DFT results

| Compound | Symmetry | Case | Functional | Remark | Result | experimental value |
|---|---|---|---|---|---|---|
| In2AsSb | P3m1 | - | LDA | - | ΔEf -0.12 eV atom⁻¹ | - |
| ZrS2 | - | atomically thin sheet | LDA | - | theoretical bandgap energy 0.96 eV | - |
| L10 FePt | P4/mmm | - | WC | - | density of states N(E) averaged over approximately EF ± 0.2 eV 0.645 states/eV per atom; mean carrier speed at the Fermi energy 5.168 10⁵ m/s; spin polarisation near the Fermi level -35.46 %; largest local magnetic moment (spin contribution) 2.835 Bohr magnetons | ordered moment 2.8 μB (for Fe, by neutron diffraction, on a bulk sample) |
| In2BSb3 | Imm2 | uniaxial [001] strain of +1.2% | r²SCAN | - | unit cell dimension a 4.246 Å; b-axis length 12.89 Å; cell parameter along the c axis 6.317 Å; density ρ 5.819 g/cm^3; mean nearest-neighbour (NN) spacing 2.489 Å; shortest B nearest-neighbour distance 2.291 Å | - |
| hexagonal MoSi2 | - | - | PW91 | doubtful: the gap is so narrow that the bands may be crossed or inverted | theoretical min. direct gap 0.511 eV | - |
| CdMn3Se4 | P3m1 | - | GGA-PBE | - | largest local magnetic moment (spin contribution) 4.290 Bohr magnetons | - |
| Pt3SSe5 | P3m1 | uniaxial [11-20] strain of -1.5% | PBE+D3(BJ) | - | volume 19.2 A^3/atom | - |
| In3GaTe4 | I422 | (110)-plane biaxial strain: -3% | r²SCAN | - | theoretical bandgap energy 0.18 eV | - |
| HfTi3O8 | Cmmm | uniaxial [100] strain of +1% | GGA-PBE | - | longest Ti–X distance (X = first-shell neighbor) 2.045 Å; mean ε_trans -0.130 % | - |
| In3GaP4 | R3m | uniaxial [0001] strain of +2% | GGA-PBE | - | unit cell dimension a 4.119 Å; cell parameter along the c axis 41.40 Å; density ρ 4.407 g/cm^3; mean nearest-neighbour (NN) spacing 2.513 Å; shortest Ga nearest-neighbour distance 2.408 Å; longest Ga–X distance (X = first-shell neighbor) 2.494 Å | - |
| AgTaO3 | Pm-3m | (001)-plane biaxial strain: -2% | CHGNet 0.3.0 (machine-learned potential) | - | total energy per atom referenced to zero strain 14.18 meV atom⁻¹; avg. in-plane stress (+ = tension) -9.710 GPa | - |
| InGa3Te4 | P3m1 | - | PBE+D3(BJ) | doubtful: the gap is so narrow that the bands may be inverted | electron effective mass m* 0.35 m0 | - |
| Ti2SSe3 | - | sheet, -0.75% uniaxial strain in its plane, at right angles to a shortest lattice vector | LDA | - | unit cell dimension a 3.397 Å; b-axis length 5.856 Å; mean nearest-neighbour (NN) spacing 2.438 Å; vertical distance between the top and bottom atoms 3.142 Å; shortest Se nearest-neighbour distance 2.500 Å; longest Se–X distance (X = first-shell neighbor) 2.534 Å | - |
| SrAg2Hg | Cmcm | uniaxial ε_[001] = +3.6%, ε⊥ = 0 | LDA | - | density of states N(E) averaged over approximately EF ± 0.2 eV 0.407 states/eV per atom | - |
| CrMnAs2 | Pnnm | - | GGA-PBEsol | - | density of states N(E) averaged over approximately EF ± 0.2 eV 0.637 states/eV per atom; spin polarisation near the Fermi level -4.33 %; largest local magnetic moment (spin contribution) 2.485 Bohr magnetons | - |
| GaBNSb | P-6m2 | - | PBE+D3(BJ) | - | bulk modulus B0 65 GPa | - |
| Si2GeSn | P-4m2 | uniaxial [110] strain of +0.8% | GFN1-xTB (tight binding) | - | total energy per atom referenced to zero strain 0.290 meV atom⁻¹; stress along the uniaxial loading direction (positive for tension) 0.508 GPa | - |
| Rb4SnS4 | P-43m | - | GGA-PBE | without LO-TO splitting | highest-frequency Γ mode without LO–TO splitting 310 cm⁻¹ | - |
| Li3Eu2NbC4 | C2/c | - | PBE+U | - | largest local magnetic moment (spin contribution) 6.690 Bohr magnetons | - |
| rocksalt ZnTe | Fm-3m | - | GGA-PBE | - | volume 24.0 A^3/atom | ZnTe (F-43m): volume 28.08 Å³/atom (diffraction) |
| Bi2SSeTe | R3m | R3m site ordering, fraction of unlike pairs = 50% | r²SCAN | doubtful: it includes the strain energy of another functional's geometry | configurational energy relative to the ordered R3m structure containing 100% unlike pairs 0.426 meV atom⁻¹ | - |
| GeSi5N8 | Pm | (001)-plane biaxial strain: +1.5% | GGA-PBE | - | unit cell dimension a 7.838 Å; b-axis length 3.001 Å; cell parameter along the c axis 7.712 Å; density ρ 3.451 g/cm^3; mean nearest-neighbour (NN) spacing 1.757 Å; shortest N nearest-neighbour distance 1.727 Å | - |
| Cd4ZnTe5 | Imm2 | (001)-plane biaxial strain: -4.5% | Stillinger-Weber (force field) | - | total energy per atom referenced to zero strain 28.85 meV atom⁻¹; avg. in-plane stress (+ = tension) -3.185 GPa | - |
| Zr2SnPtS8 | C2/c | - | GFN1-xTB (tight binding) | - | hole eff. mass (directional harmonic avg.) 0.665 m0; max. Γ phonon freq. (computed cell) 372.5 cm⁻¹; configurational energy relative to the ordered C2/m structure containing 67% unlike pairs -0.778 meV atom⁻¹ | - |